Computed values

Task: estimate the GGA-PBEsol result for LuNi$_2$Al$_5$ (Immm).
Answer: volumetric mass density 5.643 g/cm³, mean nearest-neighbour distance 2.428 Å, lattice parameter a 3.825 Å, cell parameter along the b axis 7.116 Å, unit-cell edge length c 9.237 Å and mean distance between the lutetium site and the 18 closest atoms 3.276 Å

Q: What does GW (G0W0@LDA) give for InAlSe$_2$ (I$\bar{4}$2d)?
A: The computed minimum direct band gap is 2.350 eV.

When RhFe (Pm-3m) is measured, the volume is 13.41 Å³/atom (diffraction).
Q: What does SevenNet-l3i5 (machine-learned potential) give for CsCl-type RhFe?
A: The volume is 13.7 Å^3/atom.

Task: estimate the r2SCAN+rVV10 result for CrRuCo$_4$Al$_2$ (R$\bar{3}$m).
Answer: D(E) averaged from about 0.2 eV below to about 0.2 eV above E$_F$ 0.349 states/eV per atom, spin polarization near E$_F$ 91.32 % and largest atomic spin magnetic moment 1.965 Bohr magnetons

Task: estimate the HSE06 hybrid DFT result for Hf$_3$ZrPd$_4$Ge$_4$ (Cm).
Answer: computed band-gap energy 0.00 eV

Task: estimate the r2SCAN+D3(BJ) result for trigonal Hf3 S1 Se1 Te4 (P3m1).
Answer: volume 28.3 Å^3/atom

Experiment gives BeO (P63mc) a band gap of 10.6 eV.
Task: estimate the DFT-LDA result for BeO (P4$_2$/mnm).
Answer: computed band-gap energy 7.20 eV

Task: estimate the r2SCAN meta-GGA result for Nb$_7$Ni (R$\bar{3}$m) (under uniaxial strain of -1% in the [11$\bar{2}$0] direction).
Answer: volume 17.1 Å^3/atom

In experiments on CdTe (zincblende, F-43m), the Poisson's ratio is 0.41.
Task: estimate the DFT-LDA result for CdTe (P$\bar{3}$m1).
Answer: elastic constant C$_{13}$ 16.88 GPa, elastic constant C$_{33}$ 56.79 GPa, elastic constant C$_{44}$ 8.83 GPa and Hill-averaged Poisson ratio 0.325

Q: What does PET-MAD-S 1.6 (machine-learned potential) give for TaSi4C5 (P3m1) (remark: doubtful: the cell is unstable against strain in DFT)?
A: The shear modulus (VRH average) is 142.7 GPa, the Hill-averaged Young's modulus is 348.3 GPa, the elastic constant C$_{11}$ is 428.4 GPa, the elastic constant C$_{12}$ is 94.23 GPa, the elastic constant C$_{13}$ is 84.50 GPa and the elastic constant C$_{33}$ is 484.9 GPa.

Task: estimate the r2SCAN+rVV10 result for Zr$_3$Au (P4/mmm) (remark: doubtful: it includes the strain energy of another functional's geometry).
Answer: E$_f$ -0.34 eV/atom

Q: What does GGA-PBEsol give for FeCoPt5 (R3m) (+1.5% uniaxial strain along [0001])?
A: The net spin moment is 0.89 Bohr magnetons per atom.

Task: estimate the PBEsol+DMFT result for BiNiO$_3$ (R3c).
Answer: largest local d moment surviving at long times in the paramagnet 0.615 Bohr magnetons, largest instantaneous d-shell moment m$_{inst}$ 1.381 Bohr magnetons and quasiparticle mass enhancement 2.615

Q: What does SevenNet-l3i5 (machine-learned potential) give for Co5Al3 (Cmmm)?
A: The volume is 11.5 Å^3/atom.

Q: What does r2SCAN meta-GGA give for RaPtCl6 (R-3m) (+1.5% biaxial strain in the (0001) plane, other dimensions held)?
A: The median photon energy of the optical transitions is 6.246 eV, the strain energy per atom is 1.002 meV atom⁻¹ and the average of the two in-plane principal stresses (tension taken as positive) is 0.606 GPa.

Q: What does r2SCAN+SOC give for ReWSe$_4$ (P$\bar{3}$m1) (remark: doubtful: a missing or small moment may come from starting with too little spin, or none)?
A: The D(E) averaged from about 0.4 eV below to about 0.4 eV above E$_F$ is 0.462 states/eV per atom.

Task: estimate the PBE0 result for Zn$_2$Cd$_2$S$_2$SeTe (Ama2).
Answer: computed band-gap energy 1.79 eV

Task: estimate the PET-OMat-S (machine-learned potential) result for HgAlSbS (R3m).
Answer: elastic constant C$_{44}$ 20.57 GPa, Hill-averaged Poisson ratio 0.287, longitudinal wave velocity of the polycrystalline aggregate 3.614 km s⁻¹, transverse acoustic velocity v$_T$ in polycrystalline form 1.975 km s⁻¹ and Debye temperature derived from elastic moduli 214.1 K

Task: estimate the r2SCAN+D3(BJ)-ATM+SOC result for La$_5$Cd$_2$Sn (I4/mcm) (biaxially strained by -1.2% in the (001) plane).
Answer: computed band-gap energy 0.00 eV

Q: What does r2SCAN+rVV10 give for C14H26NiO6 (P-1)?
A: The net spin moment is 0.04 Bohr magnetons per atom.

In experiments on ZnMoO4 (P2/c), the band gap is 3.17 eV (powder, diffuse reflectance).
Q: What does HSE06 hybrid DFT give for ZnMoO$_4$ (I4$_1$/a)?
A: The computed band-gap energy is 3.05 eV.

Task: estimate the rVV10 result for C$_8$H$_6$N$_2$S$_6$ (P2$_1$/c) (under 1.5 GPa).
Answer: electron effective mass 0.44 m_0

Q: What does r2SCAN meta-GGA give for B$_7$N$_4$P$_3$ (I$\bar{4}$m2) (under uniaxial strain of +3% in the [100] direction, other dimensions fixed)?
A: The hole conductivity effective mass (directional harmonic mean) is 0.343 m_0, the strain energy per atom is 11.99 meV atom⁻¹ and the uniaxial stress (tension positive) is 15.63 GPa.

Q: What does MACE-MPA-0 (machine-learned potential) give for Co$_3$Ni$_3$Sn$_2$ (Pm)?
A: The compression modulus is 164 GPa.